When PdFe₃As₈ [P2/m] is calculated with r2SCAN, the highest magnetic moment on any atom is 1.57 μ_B, the magnetic polarization J is 0.01 T and the spin polarization ratio at the Fermi energy (absolute value) is 47 %. We ran r2SCAN+rVV10 on Hg₃As₄O₈ [P2₁/c] and found that its modulus of elasticity in shear is 9 GPa and its Young's modulus (Y) is 24 GPa. We ran r2SCAN with the gap of HSE06, with independent particles on half-Heusler CoZrSb and found that its film extinction coefficient at 365 nm is 3.17 and its index of refraction of the film at 365 nm is 4.90. When Hf₃TeSe₂ [P6̄2m] is calculated with r2SCAN+rVV10, the compression modulus is 129 GPa. We ran r2SCAN on CoMnSi₄ [Cmce] and found that its E_form is -0.30 eV/atom. We ran G₀W₀@r2SCAN on Ca2Al2GeO7 [P-421m] (gap: G0W0) and found that its theoretical smallest direct gap from G₀W₀, neglecting the electron–hole interaction is 7.02 eV. We ran r2SCAN on L12 SnPd₃ and found that its cell volume per atom is 16.0 A^3/atom. As measured, it has a volume of 15.61 Å³/atom (diffraction). We ran r2SCAN+rVV10 on Na₂GeICl₃ [Imm2] and found that its theoretical Eg (direct) is 1.40 eV. We ran r2SCAN+rVV10 on ZnCu₂S₆(010) surface [Pnnm] and found that its surface energy γ is 0.47 J/m2. When Lu₄Ba₃O₉ [R32] is calculated with r2SCAN with independent particles and HSE06's gap, at 589 nm, the birefringence Δn at 589 nm for a photon energy below the direct gap is 0.041 and the refractive index at 589 nm (for photon energies below the direct gap) is 2.00. When In₅Ta₅O₄CN₂F₂₀ [P4/nmm] is calculated with HSE06, the optical dielectric constant is 2.75, the frequency of the softest optical mode at the Brillouin-zone center is -84 cm^-1 and the max. Gamma-point phonon frequency (incl. LO/TO splitting) is 2290 cm^-1. When NbZn₂LaN₄ [I4̄2m] is calculated with HSE06, the theoretical band gap Eg is 2.49 eV. When Sc2SnSe6 [P-31m] is calculated with r2SCAN+rVV10, for the best-conducting or the mean polarisation (remark: above a zero of ε1 at 1.34 eV that is too damped to count), the energy ħω_pl of the lowest plasma resonance (highest-conductivity or mean polarisation) is 7.88 eV. We ran HSE06 on KTP-type KGaPO₄F and found that its theoretical Eg (direct) is 6.46 eV and its theoretical SOC-corrected band gap is 6.46 eV. We ran optB86b-vdW on TaSe3 [P21/m] and found that its cell volume per atom is 21.7 A^3/atom. We ran a fit to the RPA's screening (on r2SCAN's bands) on In₃Ru [P4₂/mnm] and found that its screening wave vector is 1.28 Å⁻¹.